First-principles data

With SevenNet-l3i5 (machine-learned potential), we obtain for cesium trichlorotitanate(III) (Pm-3m, no. 221) (remark: not the ground state) a formation energy per atom of -1.6 eV atom⁻¹. Measurements on CsTiCl3 (P63/mmc) find a formation enthalpy of -245.7 kcal/mol, or -2.131 eV/atom.
With PW91, we obtain for a neutral As interstitial in ScInAlAs3 (P3m1) (24-atom cell) an electronic density of states near the Fermi level (within about 0.4 eV) of 0.228 states/eV per atom.
Calculations on neutral Bi on the Co site (Bi_Co) in half-Heusler ZrCoBi (24-atom supercell, referenced to the pure elements) with MACE-MPA-0+D3(BJ) (machine-learned potential) yield a defect formation energy of 6.1 eV.
With PBEsol, we obtain for monoclinic caustic soda a minimum distance between any two atoms of 0.978 angstrom.
Calculations on Ba2BiSbO6 (P4/mmm, no. 123) with MACE-MPA-0 (machine-learned potential) yield a volume per atom of 17 Å³ per atom. Measurements on Ba2BiSbO6 (R-3) find a volume of 15.66 Å³/atom (diffraction).
With AM05, we obtain for PbSi2Ge3 (Imm2, no. 44) (remark: doubtful: it includes the strain energy of another functional's geometry) a formation energy per atom of 0.1 eV atom⁻¹.
With PBE+D3, we obtain for Te-site Bi (Bi_Te) in Zn2SeTe (P-4m2, no. 115) (on 1 of 8 sublattice sites) (remark: doubtful: it includes the strain energy of another functional's geometry) a ΔE_sub of 2.1 eV.
With PBEsol, we obtain for WRe2O9 (P4/mmm) a formation energy per atom of -1.8 eV atom⁻¹.
With PBE, we obtain for Ba2OI2 (Ibam, no. 72) a me* of 0.56 mₑ.
Calculations on K-site Cu (Cu_K) (site 4 of 4) in K6Cl5Br (P2/m, no. 10) (on 1 of 12 sublattice sites) with PBE yield a lattice parameter a of 7.772 angstrom, a b-axis length of 4.590 angstrom, a cell parameter along the c axis of 11.16 angstrom, a mean dopant–neighbour distance over the 6 closest atoms of 3.106 angstrom and a relative change in volume per atom of -0.597 %.
With PET-OMAD-S (machine-learned potential), we obtain for a (010)-oriented surface of indium aluminum arsenide (InAl3As4) (Cm, no. 8) (thickness t = 6.1 Å) an E_surf of 0.7 J m⁻².
Calculations on a (100)-oriented surface of tantalum niobium nitride (TaNbN) (P4/nmm, no. 129) (thickness t = 7.8 Å) with PBEsol yield an electronic density of states near the Fermi level (within about 0.2 eV) of 0.752 states/eV per atom.
Calculations on the (0001) surface of Cs (P63/mmc) (4.4 Å film) with PBE yield an E_surf of 0.1 J m⁻².
With r2SCAN+D4, we obtain for the (11-20) surface of Ga2NP (P3m1) (7.0 Å film) an electron affinity χ of 4.1 eV.
Calculations on a (11-20)-oriented surface of Au-Ag compound AuAg3 (R-3m, no. 166) (thickness t = 8.6 Å) with PBEsol yield an E_surf of 1.2 J m⁻².
Calculations on the neutral Co vacancy (V_Co) in potassium cobalt manganese arsenide (KCoMnAs2) (I-4m2, no. 119) (25 atoms/cell) with PBEsol (remark: doubtful) yield an electronic density of states near the Fermi level (within about 0.4 eV) of 0.540 states/eV per atom, a degree of spin polarisation around EF of -20.73 %, a net spin magnetic moment per cell of 7.087 μ_B and a largest atomic spin magnetic moment of 2.074 μ_B.
Calculations on the α-divanadium pentoxide (010) surface (thickness t = 17.5 Å) with PBE (remark: doubtful: it includes the strain energy of another functional's geometry) yield an E_surf of 0.5 J m⁻².
With PET-OMat-S (machine-learned potential), we obtain for the neutral Al vacancy (V_Al) in scandium aluminum nitride (ScAlN2) (Cmmm, no. 65) (in-plane biaxial strain of +1.6%, (110) orientation (pseudocubic {100}), 32-atom simulation cell, elemental phases as reference) a defect formation energy of 5.8 eV.
Calculations on the cubic lanthanum oxide fluoride (110) surface (F-43m, no. 216) (thickness t = 6.1 Å) with HSE06@PBE yield an electron affinity χ of 0.8 eV.
Calculations on tungsten molybdenum rhenium sulfide (W2MoReS8) (Pmm2, no. 25) with PBE+D3(BJ) yield a lattice parameter a of 3.141 angstrom, a b-axis length of 12.06 angstrom and a cell parameter along the c axis of 5.448 angstrom.
Calculations on 2H-tungsten(IV) telluride with MS2 yield a theoretical direct band gap of 0.985 eV.
Calculations on HCdOCl (P63mc, no. 186) with HSE06 yield a theoretical largest Eg near the Fermi energy of 4.105 eV and a theoretical occupied-unoccupied gap of 4.105 eV.
With r2SCANh, we obtain for the (11-20) surface of delafossite CuInO2 (R-3m) (8.3 Å film) an electron affinity χ of 3.7 eV.
Calculations on zirconium niobium molybdenum nitride (Zr3NbMo2N6) (Cm, no. 8) with MACE-MPA-0 (machine-learned potential) yield a volume per atom of 12 Å³ per atom.
With LDA, we obtain for barium tin germanide (BaSnGe2) (Cmcm, no. 63) a volume per atom of 26 Å³ per atom.
With PBE, we obtain for a (100)-oriented surface of lead calcium oxide (PbCaO2) (Pmma, no. 51) (thickness t = 7.4 Å) an ionization potential (IP) of 3.2 eV.
With SevenNet-0 (machine-learned potential), we obtain for the (001) surface of Ni (Fm-3m) (3.5 Å film) an E_surf of 2.1 J m⁻². Experimentally, Ni (Fm-3m) has a mean surface energy of 1.82 J/m².
Calculations on the neutral C vacancy (V_C) (site 4 of 5) in SnSi4C5 (Cm, no. 8) (30 atoms/cell) with r2SCAN (remark: doubtful) yield a net spin magnetic moment per cell of 2 μ_B.
Calculations on a (111)-oriented surface of vacancy-ordered double perovskite caesium hexachloroplumbate(IV) (thickness t = 6.3 Å) with RPBE+D3(BJ) (remark: doubtful: it includes the strain energy of another functional's geometry) yield an E_surf of 0.2 J m⁻².
With PBE+D3(BJ), we obtain for the rutile germanium(IV) oxide (100) surface (thickness t = 6.7 Å) an electron affinity χ of 6.2 eV.
With PBE, we obtain for the neutral As vacancy (V_As) in In3P2As (Cm, no. 8) (30-atom supercell, referenced to the pure elements) (remark: doubtful) a defect formation energy of 2.4 eV.
With HSE06@PBE, we obtain for the lithium selenoindate (010) surface (Pna21, no. 33) (thickness t = 4.2 Å) a theoretical direct band gap of 3.241 eV. Experimentally, bulk LiInSe2 (orthorhombic, Pna21) has a band gap of 2.86 eV (direct).